{"compound": "barium aluminum telluride (Ba2Al2Te5)", "space_group": "No. 36", "method": "r2SCAN", "volume [Å³ per atom]": 37.2}
{"compound": "silver tin fluoride (Ag3SnF8)", "space_group": "No. 21", "method": "r2SCAN", "remark": "the magnetic order is undecided", "net moment [μB per atom]": 0.08}
{"compound": "NO22Zr6S5F15", "space_group": "No. 1", "system": "no spin", "method": "r2SCAN", "energy of formation [eV per atom]": -2.56}
{"compound": "NbAgSiS4", "space_group": "No. 38", "method": "r2SCAN+rVV10", "net moment [μB per atom]": 0.00}
{"compound": "magnesium telluride (MgTe)", "space_group": "No. 217", "system": "(110) facet", "method": "r2SCAN+rVV10", "surface energy [J/m²]": 0.34}
{"compound": "intermetallic NiPd2Cu", "space_group": "No. 123", "method": "r2SCAN", "energy of formation [eV per atom]": -0.03}
{"compound": "AlGe3MoN5", "space_group": "P1", "method": "r2SCAN", "volume [Å³ per atom]": 12.5}
{"compound": "bridgmanite (MgSiO3)", "method": "r2SCAN", "electronic permittivity by r2SCAN": 3.18, "observed": "MgSiO3 (Pbca): electronic permittivity = 2.66 (along c, 60 K, polarised infrared reflectance)"}
{"compound": "vanadium cobalt silicide (VCoSi)", "space_group": "No. 62", "method": "r2SCAN", "net moment [μB per atom]": 0.00}
{"compound": "C15 Fe2Hf", "space_group": "No. 227", "method": "r2SCAN", "largest atomic moment [μB]": 2.46, "magnetisation [T]": 0.99, "size of the spin polarisation at Fermi level [%]": 5, "lead of parallel spins over the best other order [meV per magnetic atom]": 174, "observed": "saturation moment per atom = 1.12 μB (4.2 K, saturation magnetization)"}
{"compound": "Bi14Fe12MoO42", "space_group": "C2", "method": "r2SCAN+rVV10", "lead of the lowest order, collinear or not, over parallel spins [meV per magnetic atom]": 223}
{"compound": "MnCuOSe", "space_group": "No. 7", "method": "r2SCAN+rVV10", "volume [Å³ per atom]": 16.0}
{"compound": "VAsO4", "space_group": "P21/c", "method": "r2SCAN+U", "energy of formation [eV per atom]": -1.85}
{"compound": "gallium niobium oxide (GaNbO3)", "space_group": "No. 14", "method": "r2SCAN", "density [g/cm³]": 5.31, "energy above competing phases [meV/atom]": 46, "cohesive energy [eV/atom]": 5.90}
{"compound": "HfFe3Co4", "space_group": "Im-3m", "system": "double counting: fixed, bands: pbesol, kelvin: 600", "method": "PBEsol+DMFT at 600 K with a fixed double counting", "magnetic ions' share of the states at the poorer edge of the gap by DMFT, taken as 0 if there is no gap or a wide band sets it [%]": 0.00, "mean lasting moment of the Fe atoms by DMFT [μB]": 2.47}
{"compound": "NbMoSn2", "space_group": "I4/mmm", "method": "r2SCAN", "volume [Å³ per atom]": 20.4}